DFT results

formula & space group & case & functional & remark & result & experiment \\
\hline
ZrNbSi$_{2}$ & Pmmm & at 7.5 gigapascals & WC & - & mean density of states in a window of roughly ±0.2 eV centred on E$_{F}$ 0.545 states/eV per atom & - \\
Cu2InAlO4 & P-3m1 & on the lattice of Cu2GaAlO4 & HSE & - & calculated minimum direct energy gap 3.514 eV & - \\
K2IBr & P4/mmm & - & SevenNet-0 (machine-learned potential) & - & E$_{form}$ -1.68 eV atom⁻¹ & - \\
Cr$_{3}$V$_{3}$C$_{4}$ & P$\bar{3}$m1 & at 5 gigapascals & GGA-PBEsol & - & volume per atom 9.6 Å³ per atom & - \\
Mn2SSe & C2/m & - & mBJ & - & directional harmonic mean hole mass ⟨1/m$_{h}$*⟩⁻¹ 0.321 m₀; maximum atom-resolved spin moment 4.235 μB & - \\
Ga5AlN6 & P31m & +1% uniaxial strain along [11-20] & GGA-PBE & - & directional harmonic mean hole mass ⟨1/m$_{h}$*⟩⁻¹ 0.451 m₀; strain energy per atom 0.988 meV per atom; longitudinal stress in uniaxial tension (+) or compression (−) 2.822 GPa & - \\
BaSrTi2O6 & Fm-3m & +1% biaxial strain in the (110) plane & GGA-PBE & - & calculated density 5.372 g cm⁻³; average nearest-neighbor distance 2.163 Å; smallest first-neighbour distance of strontium 2.805 Å; distance from strontium to the furthest atom in its first coordination sphere 2.849 Å; ε$_{⊥}$ (normal to the (110) plane) -0.572 % & - \\
Y$_{2}$OSe$_{2}$ & - & 2D sheet & HSE & - & ionization potential (IP) 5.13 eV & - \\
BaSrZr2O6 & Imm2 & -2% biaxial strain in the (010) plane & GGA-PBEsol & - & strain energy per atom 13.41 meV per atom; half-trace of the in-plane stress tensor (compression negative) -7.678 GPa & - \\
YSc$_{6}$InN$_{8}$ & C2/m & at 9 gigapascals & GGA-PBE & - & volume per atom 11.6 Å³ per atom & - \\
2H-WSSe & P6$_{3}$mc & -1% equibiaxial strain in (0001) & r2SCAN+D3(BJ) & - & length of lattice vector a 3.200 Å; unit cell dimension c 12.76 Å; calculated density 8.652 g cm⁻³; average nearest-neighbor distance 2.443 Å; smallest first-neighbour distance of selenium 2.519 Å; distance from selenium to the furthest atom in its first coordination sphere 2.519 Å & - \\
Al$_{2}$Ru & P$\bar{3}$m1 & - & PET-OMAD-S (machine-learned potential) & - & lowest ω$_{opt}$(Γ) (< 0 if imaginary) 170.1 cm⁻¹ & - \\
RbTlSnF$_{6}$ & P3m1 & - & HSE06@PBE & - & calculated minimum direct energy gap 6.420 eV & - \\
ordered W$_{0.75}$Mo$_{0.25}$O$_{3}$ & P4 & - & PET-MAD-S 1.6 (machine-learned potential) & - & volume per atom 13.6 Å³ per atom & - \\
gamma-CuBr & - & - & PBE+D3(BJ) & - & volume per atom 22.8 Å³ per atom & volume 23.03 Å³/atom (diffraction) \\
WO$_{3}$ & Pm$\bar{3}$m & -1% [110] uniaxial strain & GGA-PBEsol & doubtful & lowest ω$_{opt}$(Γ) (< 0 if imaginary) -299.2 cm⁻¹ & - \\